First-principles data

| Formula | Symmetry | System | Method | Remark | Result | measured |
|---|---|---|---|---|---|---|
| HfTa2V3C3 | P3m1 | - | HSE06 hybrid DFT | - | mean atomic volume 12.5 A^3/atom | - |
| Hf2CrMn2Fe | C2/m | - | r2SCAN meta-GGA | doubtful | theoretical density 10.46 g/cc; mean nearest-neighbour (NN) spacing 2.630 angstrom; length of lattice vector a 8.559 angstrom; b lattice parameter 5.172 angstrom; c-axis lattice parameter 4.970 angstrom; conventional-cell β 124.0 ° | - |
| Ga2At3 | I41/amd | +1.5% equibiaxial strain in (110), other strain components zero | r2SCAN meta-GGA | without LO-TO splitting | ω_max(Γ) 101 cm-1 | - |
| ordered Mg0.375Zn0.625S0.625Se0.375 | P3m1 | - | r2SCAN meta-GGA | - | E_form -1.18 eV atom⁻¹ | - |
| ordered Cs0.2K0.8Cl0.2I0.8 | Immm | - | SCAN+rVV10 | - | harmonic average of the effective mass of holes over crystal directions 1.218 m0 | - |
| SrAu2Sn | R-3m | - | SevenNet-0 (machine-learned potential) | - | lowest zone-centre optic mode frequency (negative when imaginary) 49.43 cm-1 | - |
| NbRuIrCo | Pmmm | - | r2SCAN meta-GGA | - | length of lattice vector a 3.763 angstrom; b lattice parameter 3.793 angstrom; c-axis lattice parameter 3.854 angstrom; theoretical density 13.44 g/cc; mean nearest-neighbour (NN) spacing 2.672 angstrom; min. Ru–1NN distance 2.672 angstrom | - |
| PdCu4Sb | F-43m | at 12 GPa | OFR2 | - | calculated E_gap 0.00 eV | - |
| MgAu3In2 | P-3m1 | - | MACE-MPA-0 (machine-learned potential) | - | GH 8.80 GPa; VRH Young's modulus 25.23 GPa; C11 101.2 GPa; C12 65.60 GPa; C13 59.91 GPa; C33 56.54 GPa | - |
| chalcopyrite copper indium diselenide | - | (110) biaxial strain, ε = +2.4% | DFT (PBEsol) | - | lowest zone-centre optic mode frequency (negative when imaginary) 59.01 cm-1 | - |
| In5Ga2N7 | R3m | - | DFT (PBEsol) | - | GH 59.24 GPa; VRH Young's modulus 156.4 GPa; C11 236.7 GPa; C12 99.95 GPa; C13 86.56 GPa; C33 285.8 GPa | - |
| InNi2Sn | P4/mmm | - | LDA (VWN) | - | electronic density of states near the Fermi level (within about 0.2 eV) 0.336 states/eV per atom; Fermi-surface average of vF 7.131 10⁵ m/s | - |
| NbAs (niobium arsenide) | P-6m2 | - | r2SCAN meta-GGA | - | mean atomic volume 17.6 A^3/atom | NbAs (I41md): volume 17.39 Å³/atom (diffraction) |
| MgTiZn2 | Fm-3m | - | MACE-MPA-0 (machine-learned potential) | - | bulk elastic modulus 77 GPa | - |
| BaTiP2 | R-3m | - | r2SCAN meta-GGA | - | electronic density of states near the Fermi level (within about 0.2 eV) 0.219 states/eV per atom; Fermi-surface average of vF 4.900 10⁵ m/s | - |
| KIF2 | P63/mmc | -1.5% biaxial strain in the (10-10) plane | PET-MAD-S 1.6 (machine-learned potential) | - | strain energy 1.459 meV per atom; ⟨σ∥⟩ (tension positive) -0.599 GPa | - |